Simulation summary

According to SevenNet-l3i5 (machine-learned potential), triclinic Fe₉Al₈In₄ (P1) (+2.25% (100) biaxial strain) has a mean atomic volume of 15 Å³/atom. According to r²SCAN, Zn3As2 (P-3m1) has a mean atomic volume of 18 Å³/atom. In the lab, Zn3As2 (Pn-3m) shows a volume of 19.61 Å³/atom (diffraction). According to HSE06, WPtGe (Pnma) has a mean atomic volume of 15 Å³/atom. At the HSE06 level, hexagonal Y₃PdNiCuSi₃ (P6̄) (-2.4% (0001) biaxial strain) shows a mean atomic volume of 17 Å³/atom. At the r²SCAN level, Ba2CuO2F2 (I4/mmm) shows a mean atomic volume of 16 Å³/atom. At the r²SCAN level, monoclinic Ba₂BiTaO₆ (C2/m) (+1.5% (010) biaxial strain) shows a mean atomic volume of 16 Å³/atom. According to r²SCAN, BaSiSb2O8 (C2/m) has a mean atomic volume of 15 Å³/atom. At the PBEsol level, RuAl2 (I4/mmm) (-0.5% uniaxial strain along [001]) shows a mean atomic volume of 14 Å³/atom. According to CHGNet 0.3.0 (machine-learned potential), orthorhombic SrCa₂Cr₃Ni₃P₆ (F222) (at 6 GPa) has a mean atomic volume of 15 Å³/atom. According to PBEsol, monoclinic LiGeBiSe₃ (Cm) has a mean atomic volume of 23 Å³/atom. According to PBEsol, tetragonal Bi₂O₂Te (bismuth oxytelluride) (I4/mmm) has a mean atomic volume of 20 Å³/atom. According to r²SCAN+rVV10, C16H11IO (P1) has a mean atomic volume of 11 Å³/atom. At the PBEsol level, rhombohedral CrRuCo₄Al₂ (R3̄m) shows a mean atomic volume of 12 Å³/atom. According to PET-OMat-S (machine-learned potential), Ce2AgAuSi2 (P3m1) has a mean atomic volume of 22 Å³/atom. At the PBEsol level, cubic Ta₇Ni (Im3̄m) shows a mean atomic volume of 17 Å³/atom. At the LAK level, orthorhombic Ca₂SnO₄ (dicalcium stannate) (Pbam) shows a mean atomic volume of 13 Å³/atom. When Ca2SnO4 (Pbam) is measured, the volume is 13.02 Å³/atom (diffraction). At the PET-OMat-S (machine-learned potential) level, Cr3PtAu4 (P2/m) (+1.2% uniaxial strain along [100]) shows a mean atomic volume of 17 Å³/atom. At the HSE06+D3 level, orthorhombic C₂N₂Se (Cmce) shows a mean atomic volume of 21 Å³/atom. When C2N2Se (Pbca) is measured, the volume is 18.94 Å³/atom (200 K, diffraction). According to OFR2, orthorhombic CaIrInSn (Cmc2₁) (at 2 GPa) has a mean atomic volume of 21 Å³/atom. At the PBEsol level, SrCaO2 (P-3m1) (P-3m1 order with 38% unlike pairs) shows a mean atomic volume of 15 Å³/atom. According to PBEsol, triclinic CuV₂O₆ (copper(II) metavanadate) (P1̄) (-1.6% (001) biaxial strain) has a mean atomic volume of 12 Å³/atom. According to rev-vdW-DF2, monoclinic NbTaS₂Se₂ (C2/m) has a mean atomic volume of 21 Å³/atom. According to PBEsol, trigonal Pb₃Ge₃S₂Se₄ (P3̄m1) has a mean atomic volume of 24 Å³/atom. At the r²SCAN level, monoclinic FeSeO (P2₁/c) (at 5 GPa) shows a mean atomic volume of 12 Å³/atom.